{"compound": "rock-salt YN", "space_group": "Fm-3m", "measured": "volume = 14.50 Å³/atom (diffraction)", "method": "DFT-PBE", "average volume per atom [Å^3/atom]": 14.7}
{"compound": "In3Ga2P4As", "space_group": "R3m", "system": "(11-20) surface, 8.2 Å film", "method": "DFT (LDA)", "remark": "doubtful: it includes the strain energy of another functional's geometry", "surface energy [J m⁻²]": 0.78}
{"compound": "In2AlN3", "space_group": "Imm2", "system": "(0 1 0) surface plane, 20.3 Å film", "method": "DFT-PBEsol", "E_vac − E_VBM [eV]": 5.18}
{"compound": "Hf4C3N", "space_group": "Pm-3m", "method": "revPBE", "remark": "doubtful: it includes the strain energy of another functional's geometry", "E_mix (ref. HfN and HfC, both Fm-3m) [meV per atom]": -59.56}
{"compound": "cubic GaN", "system": "(1 1 0) surface plane, 9.7 Å film", "measured": "GaN (wurtzite, P63mc): electron affinity = 4.1 eV (298 K)", "method": "DFT-PBE", "electron affinity (EA) [eV]": 4.28}
{"compound": "WGeSi", "system": "slab cut parallel to the (100) plane, about 8 Å thick, with Ti for the outermost Ge", "method": "DFT-PBE", "E_vac − EF [eV]": 4.16}
{"compound": "CsNa2BO3", "space_group": "Pmmn", "method": "PBE+D3(BJ)", "remark": "doubtful: it includes the strain energy of another functional's geometry", "formation energy per atom [eV/atom]": -2.04}
{"compound": "Ti3Se4", "space_group": "P6_3/m", "system": "(0001) surface plane, 8.9 Å film", "method": "PET-OMat-S (machine-learned potential)", "surface energy [J m⁻²]": 0.68}
{"compound": "MnP-type PtSi", "system": "(0 1 0) surface plane, 7.2 Å film", "measured": "PtSi (Pnma): work function = 4.97 eV", "method": "DFT (LDA)", "E_vac − EF [eV]": 5.03}
{"compound": "Cd6TeSSe4", "space_group": "Cm", "method": "PBEsol+D3", "electron effective mass [m₀]": 0.05}
{"compound": "NbGe2", "space_group": "I4/mmm", "system": "(0 0 1) surface plane, 17.0 Å film", "method": "DFT-PBE", "remark": "doubtful: it includes the strain energy of another functional's geometry", "surface energy [J m⁻²]": 1.15}
{"compound": "YSc2InN4", "space_group": "Pmmm", "method": "DFT (LDA)", "average volume per atom [Å^3/atom]": 12.1}
{"compound": "Ga2SeS", "space_group": "C2/m", "system": "two-dimensional crystal, 2 layers", "method": "HSE06@PBE", "electron affinity (EA) [eV]": 3.49}
{"compound": "Ge2SiC", "space_group": "Pmm2", "system": "substitutional aluminum on the carbon site (AlC), 1 in 8", "method": "DFT-PBE", "cell parameter a [angstrom]": 3.536, "lattice parameter b [angstrom]": 3.699, "unit cell dimension c [angstrom]": 5.269, "average distance from the dopant site to its 4 nearest neighbors [angstrom]": 2.461, "relative variation of the volume per atom [%]": 4.989}
{"compound": "BeGeAs2", "space_group": "P3m1", "system": "neutral hydrogen interstitial (H_i), 36-atom cell, from the pure elements", "method": "PET-OMat-S (machine-learned potential)", "E_f [eV]": 0.57}
{"compound": "Mg3ZnTe4", "space_group": "P6_3mc", "method": "HSE06@PBE", "calculated band-gap energy [eV]": 2.62}
{"compound": "Ta3Mo3N4", "space_group": "P4mm", "system": "(1 1 0) surface plane, 8.6 Å film", "method": "DFT (r2SCAN)", "DOS near EF (about ±0.2 eV) [states/eV per atom]": 0.541}
{"compound": "Ruddlesden-Popper Sr2MnO4", "measured": "volume = 12.80 Å³/atom (diffraction)", "method": "DFT-PBE", "remark": "not the ground state", "average volume per atom [Å^3/atom]": 13.2}
{"compound": "Li2CrF6", "space_group": "P4_2/mnm", "system": "substitutional iron on the chromium site (FeCr), 1 in 4", "method": "WC", "total magnetization of the cell [μ_B]": 10, "maximum spin magnetic moment on a single atom [μ_B]": 3.533}
{"compound": "delta′-NbN", "space_group": "P6_3/mmc", "system": "(10-10) surface plane, 12.8 Å film", "method": "CHGNet 0.3.0 (machine-learned potential)", "surface energy [J m⁻²]": 0.75}
{"compound": "Nb4P4Se3S", "space_group": "C2", "method": "DFT-PBEsol", "calculated band-gap energy [eV]": 0.00}
{"compound": "Be2PI", "space_group": "R3m", "system": "sheet, 1 layer", "method": "hybrid DFT (HSE06)", "calculated band-gap energy [eV]": 2.31}
{"compound": "BaSrAl4Ga4", "space_group": "C2/m", "method": "PBE+D3(BJ)", "remark": "doubtful: it includes the strain energy of another functional's geometry", "E_mix (ref. BaSrGa8 and BaSrAl8, both C2/m) [meV per atom]": -45.08}
{"compound": "V5S4", "space_group": "I4/m", "system": "substitutional selenium on the sulfur site (Se_S), 1 in 12", "method": "r²SCAN+rVV10", "DOS near EF (about ±0.4 eV) [states/eV per atom]": 0.602}